{"formula": "chalcopyrite AgGaS2", "sg": "I-42d", "case": "(110) surface, 10.0 Å film", "xc": "LDA", "ionization potential (IP) [eV]": 6.16}
{"formula": "3R-MoSSe", "case": "nanosheet, 2 layers thick", "xc": "WC", "remark": "doubtful", "ionization potential (IP) [eV]": 4.51}
{"formula": "(001)-oriented BaSeS3 surface", "sg": "P21/m", "case": "thickness t = 6.8 Å", "xc": "PBE+D3(BJ)", "ionization potential (IP) [eV]": 4.70}
{"formula": "(10-10)-oriented Ga3LiNa2S3Se3 surface", "sg": "P31m", "case": "thickness t = 5.6 Å", "xc": "PBE", "remark": "doubtful: the cells may differ in a second way, such as a distortion that only some of them made, so their differences needn't come from the stated change", "ionization potential (IP) [eV]": 5.36}
{"formula": "(11-20)-oriented ordered AlP0.5As0.5 surface", "sg": "P3m1", "case": "thickness t = 9.8 Å", "xc": "LDA", "ionization potential (IP) [eV]": 5.76}
{"formula": "ordered Hf0.5Zr0.5S2", "sg": "C2/m", "case": "nanosheet, 1L nanosheet", "xc": "revTPSS", "ionization potential (IP) [eV]": 6.44}
{"formula": "3R-MoS2", "case": "nanosheet, 3 layers thick", "xc": "PBE+D3(BJ)", "remark": "doubtful", "ionization potential (IP) [eV]": 5.18, "measured": "MoS2 (2H monolayer, P63/mmc): ionisation energy 6.02 eV (monolayer, UPS)"}
{"formula": "(010)-oriented ordered In0.2Ga0.6Al0.2As surface", "sg": "Cm", "case": "thickness t = 4.1 Å", "xc": "HSE06@PBE", "ionization potential (IP) [eV]": 5.70}
{"formula": "(0001)-oriented alpha-Ga2O3 surface", "case": "thickness t = 6.7 Å", "xc": "PBEsol", "ionization potential (IP) [eV]": 7.23}
{"formula": "matlockite-type BiOI", "case": "nanosheet, 2 layers thick", "xc": "PBE+D3", "ionization potential (IP) [eV]": 6.26}
{"formula": "(11-20)-oriented Si2CGe surface", "sg": "P3m1", "case": "thickness t = 3.5 Å", "xc": "PBE", "ionization potential (IP) [eV]": 4.48}
{"formula": "(11-20)-oriented Al2CaSi2 surface", "sg": "P-3m1", "case": "thickness t = 8.3 Å", "xc": "PBE", "ionization potential (IP) [eV]": 3.92}
{"formula": "(100)-oriented wurtzite-derived MgGeN2 surface", "case": "thickness t = 11.0 Å", "xc": "HSE06@PBE", "ionization potential (IP) [eV]": 5.75}
{"formula": "(110)-oriented rock-salt MgO surface", "case": "thickness t = 7.5 Å", "xc": "LDA", "ionization potential (IP) [eV]": 4.98, "measured": "MgO (Fm-3m): ionisation energy 6.7 eV (MIES)"}
{"formula": "(110)-oriented sphalerite-type CdTe surface", "case": "thickness t = 6.9 Å", "xc": "PBEsol", "ionization potential (IP) [eV]": 5.24, "measured": "ionisation energy 5.8 eV ((110) face)"}
{"formula": "In2O3", "sg": "Pbcn", "case": "(010) surface, 8.3 Å film", "xc": "r2SCAN+D3(BJ)-ATM", "ionization potential (IP) [eV]": 6.54, "measured": "In2O3 (Ia-3): ionisation energy 8.15 eV"}
{"formula": "(100)-oriented GeSiN2O surface", "sg": "P21", "case": "thickness t = 14.5 Å", "xc": "PBE0@PBE", "ionization potential (IP) [eV]": 8.14}
{"formula": "GaAlPSb", "sg": "R3m", "case": "(11-20) surface, 4.1 Å film", "xc": "HSE06@PBE", "ionization potential (IP) [eV]": 5.73}
{"formula": "AlGaN2", "sg": "P3m1", "case": "(11-20) surface, 6.3 Å film", "xc": "PBEsol", "ionization potential (IP) [eV]": 5.89}
{"formula": "δ-GaSe", "sg": "P63mc", "case": "nanosheet, 1L nanosheet", "xc": "LDA", "ionization potential (IP) [eV]": 6.08, "measured": "GaSe (phase not stated): ionisation energy 5.4 eV"}
{"formula": "ZnSrPF", "case": "thin (100)-oriented layer, around 8 angstroms thick, outermost zinc swapped out for cadmium", "xc": "PBE+D3(BJ)", "ionization potential (IP) [eV]": 3.51}
{"formula": "(001)-oriented CdSb-type ZnAs surface", "case": "thickness t = 11.5 Å", "xc": "HSE06@PBE", "ionization potential (IP) [eV]": 5.14}
{"formula": "(110)-oriented 3C-SiC surface", "sg": "F-43m", "case": "9.3-Å-thick slab passivated with hydrogen", "xc": "PBE", "ionization potential (IP) [eV]": 5.09}
{"formula": "(010)-oriented ZrCaS3 surface", "sg": "Pnma", "case": "thickness t = 5.5 Å", "xc": "LDA", "ionization potential (IP) [eV]": 6.25}